DFT results

CdPb3Sn2S6 (Pm), at 6 GPa by SOGGA (remark: without LO-TO splitting) -> highest-frequency Γ mode without LO–TO splitting 267 cm⁻¹
Ba2MgP2 (Cmc21) by AK13 -> mh* (harmonic average over directions) 0.844 m0
Zr3PtCu2Zn3 (P-62m) by TM -> ΔEf -0.39 eV/atom
ordered Sc0.75In0.25N (Pm-3m) by HSE06 -> calculated energy gap 1.44 eV
HfTi4VN6 (P3m1) by PBEsol -> D(E) averaged from about 0.4 eV below to about 0.4 eV above EF 0.473 states/eV per atom, Voigt–Reuss–Hill shear modulus 190.3 GPa, VRH Young's modulus 470.9 GPa, elastic constant C11 533.0 GPa, elastic constant C12 161.0 GPa, elastic constant C13 198.3 GPa
TiPtS2Se2 (P3m1), -1% uniaxial strain along [1-100] by r2SCAN -> calculated energy gap 0.19 eV
HfSc3Ta4Ga4 (I4mm), -1.5% uniaxial strain along [100] by r²SCAN+D3(BJ)-ATM -> volume per atom 18.8 A^3/atom
ordered Ta0.5Nb0.5As2 (Cm), -1.5% uniaxial strain along [001] by GAM -> lowest optical phonon frequency at Γ (imaginary shown as negative) 117.9 cm⁻¹
AlB3N4 (P-43m), -1% uniaxial strain along [110] by GLLB-SC -> calculated energy gap 5.76 eV
Zr2Ta2Au (I4/mmm) by PET-OMAD-S (machine-learned potential) -> elastic constant C44 63.53 GPa, polycrystalline Poisson's ratio ν (Hill average) 0.353, polycrystalline longitudinal sound velocity 3.947 km s⁻¹, polycrystalline transverse sound velocity 1.880 km s⁻¹, θD^el 235.6 K
TiZnAl2 (I4/mmm) by HSE06 (remark: doubtful: it includes the strain energy of another functional's geometry) -> ΔEf -0.23 eV/atom; vs measured: TiZnAl2 (alloy, Pm-3m): formation enthalpy = -140 kJ/mol (300 K, direct drop calorimetry)
La2Te3 (R-3c) by DD-r²SCANH+SOC -> calculated minimum direct band gap 2.584 eV; vs measured: La2Te3 (I-43d): band gap = 1.4 eV
Ti3RuCd2 (P4/mmm) by PBEsol -> magnetization M 0.09 μ_B/atom
AcF2I (P-3m1), -2.4% uniaxial strain along [1-100], other dimensions held by rVV10 -> elastic strain energy 4.990 meV atom⁻¹, σ_uniaxial (tensile > 0) -2.821 GPa
MnCuF6 (R-3) by PBEsol (remark: not the ground state) -> volume per atom 11.7 A^3/atom
LuYInGa (P4mm) by MACE-MPA-0 (machine-learned potential) (remark: doubtful: it relaxed to a cell whose proportions differ from the given one's by over 8%) -> ΔEf -0.52 eV/atom
MgCaNi2P2 (P-3m1) by r²SCAN+rVV10 -> D(E) averaged from about 0.2 eV below to about 0.2 eV above EF 0.416 states/eV per atom
K2ZnSe2 (Ibam), on the lattice of K2ZnTe2 by HSE06 -> lowest optical phonon frequency at Γ (imaginary shown as negative) 34.71 cm⁻¹
ScInN2 (I41/amd) by rev-vdW-DF2 -> volume per atom 12.1 A^3/atom
Cu2Ga2STe3 (C2), +2% biaxial strain in the (001) plane, other dimensions held by PET-MAD-S 1.6 (machine-learned potential) (remark: without LO-TO splitting) -> highest-frequency Γ mode without LO–TO splitting 270 cm⁻¹
Ca2SnO4 (Pbam), at 9 GPa by r2SCAN -> maximum first-shell Ca–neighbour separation r_max 2.708 Å, (V − V0)/V0 -5.829 %
ZrNb2C2 (R-3m), on the lattice of TaNb2C2 by BEEF-vdW -> D(E) averaged from about 0.2 eV below to about 0.2 eV above EF 0.288 states/eV per atom
CsYCdCl6 (P312) by HSE06 -> volume per atom 35.8 A^3/atom
CaScTaIr2 (I-4m2) by PET-MAD-S 1.6 (machine-learned potential) (remark: without LO-TO splitting) -> highest-frequency Γ mode without LO–TO splitting 272 cm⁻¹